Simulation summary

Crystal; Space group; Case; Theory; Remark; Result; lab value
Al2PAs; Cm; -; PBE; -; calculated band gap Eg 1.5 eV; -
B-vanadium pentoxide; -; -; r2SCAN; -; calculated band gap Eg 1.6 eV; V2O5 (orthorhombic layered (Pmmn)): optical gap = 2.3 eV (single crystal, 300 K, transmission EELS)
wurtzite gallium antimonide; No. 186; on the lattice of AlSb; PBE; -; "mean nearest-neighbor separation 2.691 Å; average of the 4 shortest interatomic distances from the Ga site 2.693 Å"; -
hexagonal Sc2In; No. 194; on the lattice of Y2In; r2SCAN; -; density of states within about 0.2 eV of the Fermi energy 1.346 states/eV per atom; -
cubic FeNi2; No. 227; -; EAM (force field); -; average volume per atom 11 Å3/atom; -
rhombohedral PbB2SiO6; No. 148; -; PBE; -; calculated band gap Eg 4.4 eV; -
trigonal In3GaN3As; No. 156; -; PBEsol; -; lowest optical phonon frequency at Γ (imaginary shown as negative) 26.52 cm^-1; -
rhombohedral LiBa3VO6; No. 167; -; PBE+U; -; average volume per atom 15 Å3/atom; -
hexagonal TiGe; No. 194; -; r2SCAN; doubtful; average vF 3.091 10⁵ m/s; -
monoclinic ordered Si0.5Ge0.5; No. 8; +1.6% biaxial strain in the (010) plane, other dimensions held; GFN1-xTB (tight binding); without LO-TO splitting; ω_max(Γ) 406 cm^-1; Si0.5Ge0.5 (diamond-type random alloy, Fd-3m): highest zone-centre phonon = 490 cm⁻¹ (film, 300 K, Raman scattering)
WRuO4; Cmmm; -2% biaxial strain in the (010) plane; PBE; -; "maximum first-shell bond length around oxygen 2.026 Å; strain component in the direction normal to (010) 0.788 %"; -
monoclinic PtPd2NiSi4; No. 6; -; PET-OMat-S (machine-learned potential); without LO-TO splitting; ω_max(Γ) 395 cm^-1; -